| crystal | space group | system | method | remark | maximum zone-center phonon frequency (no LO-TO splitting) [cm-1] | experimental value |
|---|---|---|---|---|---|---|
| Ta3Mo2WB6 | C2 | - | DFT (PBEsol) | without LO-TO splitting | 692 | - |
| orthorhombic Ga₃PSb₂ | Pmm2, No. 25 | - | r2SCAN meta-GGA | without LO-TO splitting | 343 | - |
| tetragonal Ni₄Zn₃Al | I4/mmm, No. 139 | - | r2SCAN meta-GGA | without LO-TO splitting | 336 | - |
| monoclinic KRbI₂O₆ | Pm, No. 6 | - | SevenNet-l3i5 (machine-learned potential) | without LO-TO splitting | 762 | - |
| Mg2BiSbO6 | R-3 | - | HSE06 hybrid DFT | without LO-TO splitting | 714 | - |
| orthorhombic Ca₂Mg₂AsS₂Cl | Imm2, No. 44 | - | r2SCAN meta-GGA | without LO-TO splitting | 313 | - |
| R-niobium(V) oxide | - | uniaxial [001] strain of -2% | HISS | without LO-TO splitting | 853 | unstrained Nb2O5 (N, C2/m): highest zone-centre phonon = 995 cm⁻¹ (298 K) |
| tetragonal AgInCl₄ | I4̄, No. 82 | under an applied pressure of 3 GPa | DFT-LDA | without LO-TO splitting | 326 | - |
| rhombohedral Sc₆GaN₇ | R3̄, No. 148 | - | r2SCAN meta-GGA | without LO-TO splitting | 610 | - |
| monoclinic copper germanium sulfide | - | - | DFT (PBEsol) | without LO-TO splitting | 389 | - |
| GaAl2N3 | P63mc | at 12 GPa | DFT (PBEsol) | without LO-TO splitting | 888 | - |
| rhombohedral CdZn₃Se₃Te | R3m, No. 160 | - | DFT (PBEsol) | without LO-TO splitting | 233 | - |
| rhombohedral ordered Sr₀.₅Ca₀.₅Br | R3̄m, No. 166 | uniaxial [11̄00] strain of +3% | vdW-DF2 | without LO-TO splitting | 146 | - |
| monoclinic CaZn₂PBr₃ | Pm, No. 6 | - | DFT (PBEsol) | without LO-TO splitting | 367 | - |
| orthorhombic V₃Cu | Cmmm, No. 65 | under an applied pressure of 5 GPa | PET-OMat-S (machine-learned potential) | without LO-TO splitting | 284 | - |
| monoclinic NbHgI₄ | C2/m, No. 12 | - | HSE06+D3(BJ) | without LO-TO splitting | 213 | - |
| orthorhombic potassium telluride | Cmcm, No. 63 | - | r2SCAN meta-GGA | without LO-TO splitting | 144 | - |
| tetragonal LaSb₂O₄Br | P4/mmm, No. 123 | - | HSE06 hybrid DFT | without LO-TO splitting | 539 | - |
| Cs2ZnF5 | P4/mmm | -1% biaxial strain in the (001) plane | DFT-LDA | without LO-TO splitting | 467 | - |
| orthorhombic sulfur | Cmcm, No. 63 | under an applied pressure of 6 GPa | rVV10 | without LO-TO splitting | 717 | S (Fddd) at ambient pressure: highest zone-centre phonon = 477 cm⁻¹ (the highest of the modes with A_g symmetry, below 20 K, by vibrational spectroscopy) |
| rhombohedral Mg₂ScTaO₆ | R3, No. 146 | biaxially strained by +1.5% in the (0001) plane | r2SCAN meta-GGA | without LO-TO splitting | 776 | - |
| monoclinic Cs₂Cd₂SnTe₄ | C2/m, No. 12 | - | DFT (PBEsol) | without LO-TO splitting | 159 | - |
| rhombohedral NaZnCl₃ | R3̄, No. 148 | - | MACE-MPA-0 (machine-learned potential) | without LO-TO splitting | 240 | - |
| monoclinic Pb₃Sn₂HgTe₆ | C2/m, No. 12 | - | MACE-MPA-0 (machine-learned potential) | without LO-TO splitting | 103 | - |